Calculated properties

[HSE06 hybrid DFT] CaBe2Se3 (Cc): calculated direct band gap = 3.48 eV, calculated electronic band gap E_g with SOC included = 3.15 eV, calculated density = 3.96 g/cm3, energy above the lowest-energy combination of other phases = 199 meV per atom
[HSE06 hybrid DFT] Ba4Fe2Se4I5 (I4/m): calculated direct band gap = 2.21 eV
[HSE06 hybrid DFT] SrAl2O4 (strontium aluminate) (P21/m): calculated direct band gap = 6.40 eV, calculated electronic band gap E_g with SOC included = 6.38 eV; vs measured: SrAl2O4 (P21): band gap = 6.5 eV, optical gap = 6.5 eV (onset of fundamental absorption in VUV spectra)
[HSE06 hybrid DFT] Na4Zn3S5 (C2): calculated direct band gap = 2.98 eV
[r2SCAN+U] La2MnTiO6 (P21/c): calculated direct band gap = 2.22 eV, calculated electronic band gap E_g with SOC included = 2.22 eV
[HSE06 hybrid DFT] Cu2Ga2Se3S (C2): calculated direct band gap = 1.60 eV, calculated electronic band gap E_g with SOC included = 1.56 eV; vs measured: CuGaS0.5Se1.5 (alloy, I-42d): band gap = 1.87 eV (experimental value quoted from Samanta), optical gap = 1.67 eV (absorption)
[HSE06 hybrid DFT] BaCuTeF (P4/nmm), NM calculation: calculated direct band gap = 2.02 eV, calculated density = 6.19 g/cm3; vs measured: BaCuTeF (P4/nmm): band gap = 2.3 eV (298 K, bulk sample)
[HSE06 hybrid DFT] RbCuBr2 (Cmcm): calculated direct band gap = 3.07 eV
[HSE06 hybrid DFT] ZnAlSbTe (Pmm2): calculated direct band gap = 1.48 eV, calculated electronic band gap E_g with SOC included = 1.16 eV, calculated density = 4.84 g/cm3, energy above the lowest-energy combination of other phases = 51 meV per atom
[r2SCANh] α-Al4SiC4: calculated direct band gap = 2.74 eV, calculated density = 3.05 g/cm3, energy above the lowest-energy combination of other phases = 52 meV per atom; vs measured: smallest direct gap = 3.2 eV (hexagonal wurtzite-type Al4SiC4, phase modulated spectroscopic ellipsometry), density = 3.03 g/cm³ (hexagonal)
[HSE06 hybrid DFT] BaZn2(AsO4)2 (P21/c): calculated direct band gap = 5.20 eV, calculated density = 4.30 g/cm3, energy above the lowest-energy combination of other phases = -45 meV per atom
[HSE06 hybrid DFT] CaY2Ge4O12 (Cmme): calculated direct band gap = 5.23 eV
[HSE06 hybrid DFT] La3Zn3Ge2SbO14 (P321): calculated direct band gap = 4.91 eV, calculated electronic band gap E_g with SOC included = 4.84 eV, calculated density = 5.80 g/cm3, energy above the lowest-energy combination of other phases = 5 meV per atom
[HSE06 hybrid DFT] ScAlCO (P63mc): calculated direct band gap = 3.45 eV
[HSE06 hybrid DFT] Ba2SrSeO6 (Fm-3m): calculated direct band gap = 4.57 eV
[r2SCANh] BaIn2O4 (P63): calculated direct band gap = 2.87 eV, calculated electronic band gap E_g with SOC included = 2.87 eV, calculated density = 5.56 g/cm3, energy above the lowest-energy combination of other phases = 140 meV per atom; vs measured: BaIn2O4 (monoclinic, P21/c): band gap = 2.8 eV (powder, diffuse reflectance)